DFT results

Ga4NAs2Sb (I-4) was studied in HSEsol, where its calculated largest energy gap near the Fermi level equals 0.329 eV and its calculated gap between the highest occupied and lowest unoccupied levels equals 0.329 eV.
uranium palladium germanide (UPd2Ge2) (I4/mmm) was studied in GGA-PBEsol (remark: not the ground state), where its near-Fermi-level density of states (DOS, window half-width ≈ 0.2 eV) equals 1.773 states/eV per atom, its spin polarisation near the Fermi level equals 57.70 % and its highest spin magnetic moment among all atomic sites equals 2.014 μ_B. Experiment gives UPd2Ge2 (I4/mmm) an ordered moment of 1.97 μB (powder, for U, 4.2 K, neutron diffraction).
Li substituting for Ge (LiGe) (3-fold site) in a sheet of Ge2SeTe (with 5.56% lithium) was studied in GGA-PBEsol (remark: doubtful), where its E_vac − EF equals 4.4 eV.
The (0 1 0) face of Y-Cu-Zn compound Y3Cu4Zn2 (C2/m) (film thickness 8.5 Å) was studied in HSE (remark: doubtful: it includes the strain energy of another functional's geometry), where its surface energy γ equals 1.2 J m-2.
Within r²SCAN, K2MnCl4Br2 (I4/mmm) is found to have an a of 6.991 Å and a cell length c of 9.973 Å.
Within HSE, a neutral Ru vacancy (VRu) (site 4 of 4) in Ru-Ir-Ni-Al compound Ru4IrNiAl6 (P4mm) (pure-element reservoirs, 48-atom supercell) (remark: doubtful: it includes the strain energy of another functional's geometry) is found to have a defect formation energy of 1.7 eV.
Within GGA-PBEsol, a neutral Nb vacancy (VNb) in Nb-Co-Ni-Al compound NbCoNiAl (F-43m) (pure-element reservoirs, 32-atom supercell) is found to have a defect formation energy of 1.3 eV.
LiCO2 (P2_1/c) was studied in DD-RSH-CAM, where its calculated largest energy gap near the Fermi level equals 9.007 eV and its calculated gap between the highest occupied and lowest unoccupied levels equals 9.007 eV.
Within r2SCAN+D3(BJ), Bi substituting for Ge (BiGe) in Zn2GeO4 (I4_1/amd) (1 out of 4) (remark: doubtful: it includes the strain energy of another functional's geometry) is found to have a substitution energy E_sub of 3.1 eV.
Within r²SCAN, the (1 1 0) face of Ru-Co-Al compound RuCo2Al (Fm-3m) (film thickness 6.1 Å) (remark: doubtful) is found to have a surface energy γ of 2.4 J m-2.
Within rev-vdW-DF2, Sb substituting for Bi in NiBiTe (P3m1) (1 in 9) is found to have a substitution energy E_sub of -0.1 eV.
the Fe-Co-Pd compound FeCoPd4 (P4/mmm) was studied in EAM (force field), where its minimum optical phonon frequency ω_min at the Γ point (imaginary modes negative) equals 78.57 cm^-1.
the Sr-Au-Al compound SrAuAl6 (P4/mmm) was studied in HSE, where its calculated band-gap energy equals 0.0 eV.
The (100) surface of Sr3BiS4 (I4/mmm) (6.0 Å film) was studied in GGA-PBEsol (remark: doubtful), where its E_vac − EF equals 2.3 eV.
F substituting for O in K2Pb2O3 (I213) (1 in 12) was studied in r²SCAN, where its substitution energy E_sub equals -0.7 eV.
Within HSE12s, Nb substituting for La (NbLa) in anti-ThCr2Si2-type La2BiO2 (with 25% niobium) is found to have a near-Fermi-level density of states (DOS, window half-width ≈ 0.4 eV) of 0.375 states/eV per atom.
B5N4P (I-4m2) was studied in GFN1-xTB (tight binding), where its Hill-averaged shear modulus GH equals 272.4 GPa, its E_VRH equals 634.6 GPa, its C11 equals 719.1 GPa and its C12 equals 54.32 GPa.
A neutral Ga interstitial in Ga8Te4SeS3 (Pm) (32-atom cell, from the pure elements) was studied in r2SCAN+D3(BJ) (remark: doubtful), where its defect formation energy equals 1.7 eV.
The (1 0 0) face of hafnium cobalt arsenide (HfCo4As2) (P4_2/mnm) (film thickness 7.0 Å) was studied in GGA-PBEsol, where its average distance from each atom to its closest neighbor equals 2.382 Å, its vertical distance between the film's topmost and bottommost nuclei equals 6.666 Å and its shortest interatomic distance equals 2.316 Å.
The (1 1 0) face of Nb-W-Mo compound Nb4W3Mo4 (C2/m) (film thickness 8.9 Å) was studied in r2SCAN+SOC, where its E_vac − EF equals 4.2 eV.
An atomically thin sheet of indium tin telluride (InSnTe) was studied in TPSS, where its conduction band minimum below the vacuum level equals 4.4 eV.
Within r2SCAN0, the Rh-Al-Ga compound Rh2AlGa (P2_1) (remark: doubtful: it includes the strain energy of another functional's geometry) is found to have an energy relative to the composition-weighted average of RhAl and RhGa in their P213 forms of 0.378 meV per atom.
RbK7H2Cl2Br4 (Cm) was studied in PET-OMat-S (machine-learned potential), where its cell volume per atom equals 34 Å3/atom.
Within SOGGA, a neutral La vacancy (VLa) in Mg-La-Au-Ga compound MgLa2Au3Ga4 (P-4m2) (pure-element reservoirs, 30-atom supercell) (remark: doubtful: it includes the strain energy of another functional's geometry) is found to have a defect formation energy of 4.4 eV.